{"compound": "ZnMn2Cl6", "space_group": "P42/mnm", "method": "r2SCAN+U", "largest altermagnetic splitting [eV]": 0.59, "mean altermagnetic splitting [eV]": 0.087, "lead of the best altermagnetic order over the best other [meV per magnetic atom]": 0.7}
{"compound": "Li6Mn4Sb5", "space_group": "I-4, tetragonal", "method": "r²SCAN", "largest atomic moment [μB]": 4.40, "magnetisation [T]": 0.65, "size of the spin polarisation at Fermi level [%]": 100, "lead of parallel spins over the best other order [meV per magnetic atom]": 28}
{"compound": "Mg5As3H", "space_group": "P-43m, cubic", "method": "r2SCAN+rVV10", "net moment [μB per atom]": 0.00}
{"compound": "NaIn2F7", "space_group": "C2, monoclinic", "method": "r²SCAN", "net moment [μB per atom]": 0.00}
{"compound": "EuAg5", "space_group": "P6/mmm, hexagonal", "method": "PBE", "volume [Å³ per atom]": 21.9, "measured": "volume 21.17 Å³/atom (diffraction)"}
{"compound": "ScPdCuSi2", "space_group": "I-4m2, tetragonal", "method": "r²SCAN", "net moment [μB per atom]": 0.00}
{"compound": "UZr2O6", "space_group": "P42/nmc", "method": "r²SCAN", "mean voltage with Li down to 0.05 V [V]": 0.45, "capacity for Li down to 0.05 V [mAh/g]": 262, "change of volume with Li down to 0.05 V [%]": 49}
{"compound": "LiMnRuCl6", "space_group": "P312, trigonal", "method": "r2SCAN+U+rVV10", "largest atomic moment [μB]": 4.45, "magnetisation [T]": 0.00, "lead of parallel spins over the best other order [meV per magnetic atom]": -2}
{"compound": "Cs2BeSiS4", "space_group": "C2, monoclinic", "method": "PBE", "calculated band gap [eV]": 3.34}
{"compound": "Ra2Ba2SbI5", "space_group": "Immm, orthorhombic", "method": "r2SCAN+rVV10", "calculated band gap [eV]": 1.59}
{"compound": "CoFeF6", "space_group": "P2/c, monoclinic", "method": "r2SCAN+U", "volume [Å³ per atom]": 13.1}
{"compound": "FeBe3", "space_group": "R-3m, rhombohedral", "method": "r²SCAN", "energy of formation [eV per atom]": -0.13}